Calculated properties

With mTASK, we obtain for Ca7MgC16 (space group Fmmm) a calculated band gap Eg of 3.40 eV.
With HSE, we obtain for Sn4S7O (space group R3m) a calculated band gap Eg of 1.91 eV.
Calculations on a 2D sheet of ordered W0.5Mo0.5S1.5Se0.5 (space group C2/m) (3L) with HSEsol yield a calculated band gap Eg of 1.46 eV.
With HSE, we obtain for the (101) surface plane of L10 VIr (t_film = 8.7 Å) a calculated band gap Eg of 0.00 eV.
Calculations on a 2D sheet of PbMnBr4 (space group P2/m) (3L) with r²SCAN+D3(BJ) yield a calculated band gap Eg of 3.11 eV.
With vdW-DF2, we obtain for the (10-10) surface plane of Ti6Pb2O (space group P-3m1) (t_film = 15.4 Å) a calculated band gap Eg of 0.00 eV.
Calculations on the (110) surface plane of Ti4RhAg (space group P4/mmm) (t_film = 4.2 Å) with r²SCAN+rVV10 yield a calculated band gap Eg of 0.00 eV.
Calculations on the (010) surface plane of Bi2Se2Te (space group Immm) (t_film = 8.7 Å) with HSE yield a calculated band gap Eg of 0.81 eV. In experiments on bulk Bi2Se2Te (alloy, R-3m), the band gap is 0.25 eV (ARPES at 10-80 K).